Computed values

Task: estimate the LDA result for InHCl in I4/mmm (at 4 GPa).
Answer: mean atomic volume 17.9 Å³/atom

As measured, CuAlS2 (I-42d) at ambient pressure has a volume of 18.57 Å³/atom (diffraction).
Task: estimate the PBEsol result for CuAu-ordered CuAlS2 (at a pressure of 9 GPa).
Answer: mean atomic volume 16.6 Å³/atom

Task: estimate the SevenNet-0+D3(BJ) (machine-learned potential) result for BSe in Fmm2 (remark: doubtful: it relaxed to a cell whose proportions differ from the given one's by over 8%).
Answer: mean atomic volume 15.8 Å³/atom

Task: estimate the PET-MAD-S 1.6 (machine-learned potential) result for ScPd5Si in P4/mmm.
Answer: mean atomic volume 15.5 Å³/atom